Calculated properties

Calculations on a sheet of MoReSe4 (+0.5% uniaxial strain along a shortest lattice vector) with PET-OMat-S (machine-learned potential) yield an energy difference ΔE with respect to the unstrained lattice of 0.099 meV atom⁻¹ and a σ$_{2D}$ (uniaxial, tensile positive) of 0.246 N/m. Calculations on ordered Mg$_{0.4}$Cd$_{0.6}$S$_{0.2}$Se$_{0.8}$ (Imm2, orthorhombic) with DFT-HSE06 yield a calculated direct band gap of 2.387 eV. Calculations on 6H-SiC (P63mc) (+0.75% shear strain between [1-100] and [11-20]) with SCAN yield a calculated direct band gap of 3.531 eV. When unstrained SiC (3C, F-43m) is measured, the smallest direct gap is 6.0 eV (298 K). Calculations on Gd$_2$Zn$_2$In (P4/mbm, tetragonal) with DFT-HSE06 yield a volume of 23.6 Å³ per atom. With vdW-DF3-opt2, we obtain for SbS (P-3m1) a volume of 25.4 Å³ per atom. With SevenNet-l3i5+D3(BJ) (machine-learned potential), we obtain for C10H14MgN4O8 (P-1) (+0.75% biaxial strain in the (001) plane) a volume of 9.2 Å³ per atom. Experimentally, unstrained C10H14MgN4O8 (P-1) has a volume of 9.69 Å³/atom (293 K, diffraction). With DFT-r2SCAN, we obtain for Ta$_8$Ge (I4/mmm, tetragonal) (keeping the Ta$_8$In lattice) an electronic DOS in a window of about ±0.2 eV centered on the Fermi energy of 0.906 states/eV per atom, a c$_{11}$ of 143.5 GPa, a c$_{12}$ of 221.5 GPa, a c$_{13}$ of 145.3 GPa, a c$_{33}$ of 231.2 GPa and a c$_{44}$ of 69.65 GPa. Calculations on MnAg$_2$Sn (Fm$\bar{3}$m, cubic) with DFT-r2SCAN yield a formation energy of 0.08 eV atom⁻¹. Calculations on LiScPb$_2$O$_6$ (R3, rhombohedral) with DFT-HSE06 (remark: doubtful: it includes the strain energy of another functional's geometry) yield a formation energy of -1.71 eV atom⁻¹. With DFT-r2SCAN, we obtain for Cu7Sn (Fm-3m) an a-axis lattice constant of 7.428 Å, a crystal density of 9.133 g/cm³ and a mean nearest-neighbour (NN) spacing of 2.626 Å. Calculations on NbZrInAl (P4mm) with DFT-PBEsol yield a frequency of the lowest Γ-point optical mode (negative values denote imaginary frequencies) of 106.0 cm^-1. With DFT-r2SCAN, we obtain for SrZrWO6 (P312) a m$_e$* of 2.32 m_0. Calculations on Sn$_3$As$_2$Se$_3$Te$_3$ (C2/m, monoclinic) with DFT-r2SCAN yield a volume of 27.9 Å³ per atom. Calculations on LaY$_2$RhPd$_2$Si$_3$ (Amm2, orthorhombic) with MACE-MPA-0 (machine-learned potential) yield a compression modulus of 97 GPa. Calculations on CsBH2F2 (P-4m2) (Pmm2 order with 67% unlike pairs) with DFT-r2SCAN yield a formation energy of -1.77 eV atom⁻¹. Calculations on ordered Sr$_{0.75}$Ca$_{0.25}$ZrO$_3$ (P$\bar{4}$2m, tetragonal) with DFT-HSE06 yield a volume of 13.7 Å³ per atom. Calculations on Co$_5$Ni (Cmmm, orthorhombic) with DFT-PBEsol yield a volume of 10.4 Å³ per atom. Calculations on Mo$_5$Fe$_3$ (Cmmm, orthorhombic) with MACE-MPA-0 (machine-learned potential) yield a frequency of the lowest Γ-point optical mode (negative values denote imaginary frequencies) of 61.48 cm^-1. Calculations on half-Heusler TiPdGe with revTPSS yield a calculated direct band gap of 1.477 eV. With PET-OMat-S (machine-learned potential), we obtain for FeCo$_7$ (Cmmm, orthorhombic) a Hill shear modulus of 88.21 GPa, a Hill-averaged Young's modulus of 227.1 GPa, an energy difference ΔE with respect to the Fm$\bar{3}$m phase of 0.40 meV atom⁻¹, a Poisson's ratio (Voigt–Reuss–Hill average) of 0.287, a polycrystalline longitudinal sound velocity of 5.774 km/s and a shear sound speed (polycrystalline) of 3.156 km/s. With r²SCAN+D3(BJ), we obtain for C$_5$Cl$_3$BrOS (P2$_1$/c, monoclinic) a formation energy of -0.19 eV atom⁻¹. With DFT-HSE06, we obtain for KMg$_4$PAs$_2$ (P4/mmm, tetragonal) a formation energy of -0.75 eV atom⁻¹. With r²SCANh, we obtain for ordered Mg$_{0.5}$Hg$_{0.5}$Se (I$\bar{4}$2d, tetragonal) a calculated direct band gap of 1.738 eV. Calculations on SnNbMo$_2$S$_8$ (P$\bar{6}$m2, hexagonal) with rev-vdW-DF2 yield a formation energy of -0.81 eV atom⁻¹.